First-principles data

MACE-MPA-0+D3(BJ) (machine-learned potential) gives Cd3Hg2Se5 (I-4m2) a volume of 29.3 Å³ per atom.
HISS+SOC predicts that CaCdF4 (P4/mmm) has a volume of 13.3 Å³ per atom.
r2SCAN meta-GGA predicts that MgZn₃S₂SeTe (Pm) has a volume of 23.3 Å³ per atom.
optPBE-vdW gives Bi₂Se₂BrCl (Pm) a volume of 32.5 Å³ per atom.
DFT (PBEsol) predicts that In₃AlNAs₃ (Cm) has a volume of 22.7 Å³ per atom.
DFT-LDA gives zinc blende AlN (-1.5% uniaxial strain parallel to [111]) a volume of 10.2 Å³ per atom. Experimentally, unstrained AlN (P63mc) has a volume of 10.43 Å³/atom (diffraction).
DFT (PBEsol) predicts that LaTiTaO6 (P-31c) (+1% biaxial strain in the (0001) plane) has a volume of 13.4 Å³ per atom.
SevenNet-0 (machine-learned potential) gives LaCr2Si2C (P4/mmm) (+0.5% uniaxial strain along [001]) a volume of 14.7 Å³ per atom.
SOGGA gives MnCo (Pmma) a volume of 9.9 Å³ per atom.
MACE-MPA-0 (machine-learned potential) gives Ti₅SnIn₂O₂ (I4/mmm) a volume of 15.9 Å³ per atom.
r2SCAN meta-GGA predicts that ZrGe₅O₃ (P31m) has a volume of 15.4 Å³ per atom.
PET-OMAD-S (machine-learned potential) predicts that GaAl₂P₃ (Immm) has a volume of 16.1 Å³ per atom.
GFN1-xTB (tight binding) predicts that anti-CdI2-type Ti₂O (P3̄m1) has a volume of 12.5 Å³ per atom.
PET-OMat-S (machine-learned potential) predicts that Li₂PdCu₉ (P3̄m1) has a volume of 12.2 Å³ per atom.
r2SCAN meta-GGA predicts that Zn₃BiI₃ (Pm) has a volume of 35.6 Å³ per atom.
r2SCAN meta-GGA predicts that CuAu-ordered Ga2PAs (P-4m2) has a volume of 21.5 Å³ per atom.
EAM (force field) gives Zr₃TiAg₂Cu₂ (I4mm) a volume of 18.0 Å³ per atom.
PET-OMAD-S (machine-learned potential) predicts that In2NSb (R3m) has a volume of 23.7 Å³ per atom.
r2SCAN+D3(BJ) gives O (C2/m) (remark: doubtful) a volume of 11.6 Å³ per atom.
rVV10 predicts that Tl₂Ga₂Se₃Te (R3m) has a volume of 30.3 Å³ per atom.
MACE-MPA-0 (machine-learned potential) gives GaSb (P4₂/mnm) a volume of 31.7 Å³ per atom.
rev-vdW-DF2 predicts that TiPdGe (P6̄2m) (+1% uniaxial strain parallel to [112̄0]) has a volume of 15.6 Å³ per atom. Experimentally, unstrained TiPdGe (P-62m) has a volume of 15.52 Å³/atom (293 K, diffraction).
vdW-DF predicts that HfSnPtS6 (P312) has a volume of 24.2 Å³ per atom.
r2SCAN meta-GGA predicts that MgSnBr₆ (R3̄) (-3% biaxial strain parallel to (0001)) has a volume of 27.7 Å³ per atom.